{"formula": "BC8 Si", "observed": "volume 18.26 Å³/atom (diffraction)", "xc": "SCC-DFTB (tight binding)", "volume [Å³/atom]": 18.5}
{"formula": "monoclinic SnSi5C6", "sg": "Pm, #6", "case": "-0.75% biaxial strain parallel to (001)", "xc": "DFT-PBEsol", "volume [Å³/atom]": 11.1}
{"formula": "monoclinic CaMgZn4As4", "sg": "P2/m, #10", "case": "-2.4% biaxial strain parallel to (001)", "xc": "DFT-PBEsol", "volume [Å³/atom]": 18.9}
{"formula": "hexagonal AlBP2", "sg": "P-6m2, #187", "xc": "DFT (LDA)", "volume [Å³/atom]": 19.5}
{"formula": "tetragonal ordered Hf0.25Zr0.75S2", "sg": "P-4m2, #115", "case": "under 6 GPa", "xc": "DFT-PBEsol", "volume [Å³/atom]": 18.9}
{"formula": "rhombohedral BaFe2NbO6", "sg": "R3, #146", "xc": "DFT-PBEsol", "volume [Å³/atom]": 12.1}
{"formula": "Sr2MnFeO6", "sg": "P4/mmm", "case": "-1.6% biaxial strain in the (100) plane", "xc": "DFT-PBEsol", "volume [Å³/atom]": 10.7}
{"formula": "monoclinic BaSbCl", "sg": "Cc, #9", "xc": "SevenNet-0+D3(BJ) (machine-learned potential)", "remark": "doubtful: it relaxed to a cell whose proportions differ from the given one's by over 8%", "volume [Å³/atom]": 36.8}
{"formula": "K2TlBiCl6", "sg": "Fm-3m", "xc": "AM05", "volume [Å³/atom]": 36.8}
{"formula": "cubic RuSi", "sg": "F-43m, #216", "xc": "PET-OMAD-S (machine-learned potential)", "volume [Å³/atom]": 18.1}
{"formula": "monoclinic NbTi3O8", "sg": "P2/m, #10", "case": "+1% biaxial strain parallel to (010)", "xc": "MACE-MPA-0 (machine-learned potential)", "volume [Å³/atom]": 11.3}
{"formula": "rhombohedral ordered Cd0.5Zn0.5Te", "sg": "R3m, #160", "case": "+1% biaxial strain parallel to (0001)", "xc": "PET-OMat-S (machine-learned potential)", "volume [Å³/atom]": 33.3}
{"formula": "beta1-Cu3Al", "xc": "PET-OMat-S (machine-learned potential)", "volume [Å³/atom]": 12.4}
{"formula": "trigonal GaBP2", "sg": "P3m1, #156", "xc": "PW91", "volume [Å³/atom]": 16.3}
{"formula": "Li2BiNbO6", "sg": "R3", "case": "+2% biaxial strain in the (10-10) plane", "xc": "DFT-PBE", "volume [Å³/atom]": 11.7}
{"formula": "trigonal ordered Ga0.5Al0.5BN2", "sg": "P3m1, #156", "case": "under 8 GPa", "xc": "revPBE+D3(BJ)", "volume [Å³/atom]": 8.9}